{"compound": "AgNCO", "space_group": "P2₁/m, #11", "system": "Se at the O position, substitution level 1/8", "method": "HSE06+D3(BJ)", "calculated largest energy gap near the Fermi level [eV]": 3.855, "calculated energy gap between occupied and unoccupied states [eV]": 3.855}
{"compound": "IGZO", "space_group": "R3m, #160", "method": "r2SCAN-L", "calculated largest energy gap near the Fermi level [eV]": 1.436, "calculated energy gap between occupied and unoccupied states [eV]": 1.436, "measured": "InGaZnO4 (R-3m): band gap = 3.5 eV (single crystal)"}
{"compound": "zinc dibromide", "space_group": "I4̄2d, #122", "system": "Hg at the Zn position, substitution level 1/10", "method": "GGA-PBEsol", "calculated largest energy gap near the Fermi level [eV]": 2.705, "calculated energy gap between occupied and unoccupied states [eV]": 2.705}
{"compound": "SnSi2As4", "space_group": "P-42m", "system": "neutral As vacancy, 28-atom cell", "method": "HSE06", "calculated largest energy gap near the Fermi level [eV]": 0.225, "calculated energy gap between occupied and unoccupied states [eV]": 0.000}
{"compound": "ilmenite zinc metastannate", "system": "Cd at the Sn position, substitution level 1/8", "method": "HSE06", "calculated largest energy gap near the Fermi level [eV]": 1.950, "calculated energy gap between occupied and unoccupied states [eV]": 1.222, "total spin magnetic moment of the cell [μ_B]": 2, "largest on-site spin moment [μ_B]": 0.304, "measured": "undoped ZnSnO3 (R-3): band gap = 3.7 eV (powder, optical absorption)"}
{"compound": "HgTe", "space_group": "P3221", "method": "WC", "calculated largest energy gap near the Fermi level [eV]": 0.718, "calculated energy gap between occupied and unoccupied states [eV]": 0.718, "measured": "HgTe (phase not stated): band gap = 0.0 eV (zero-gap material)"}
{"compound": "seligmannite (CuPbAsS₃)", "system": "Cl at the S position (site 3 of 4), substitution level 1/12", "method": "r2SCAN0", "calculated largest energy gap near the Fermi level [eV]": 2.134, "calculated energy gap between occupied and unoccupied states [eV]": 2.134, "total spin magnetic moment of the cell [μ_B]": 1, "largest on-site spin moment [μ_B]": 0.373, "measured": "undoped CuPbAsS3 (Pmn21): band gap = 1.33 eV (295 K)"}
{"compound": "SnGe5N8", "space_group": "I-4", "method": "PBEsol+D3(BJ)", "calculated largest energy gap near the Fermi level [eV]": 1.384, "calculated energy gap between occupied and unoccupied states [eV]": 1.384}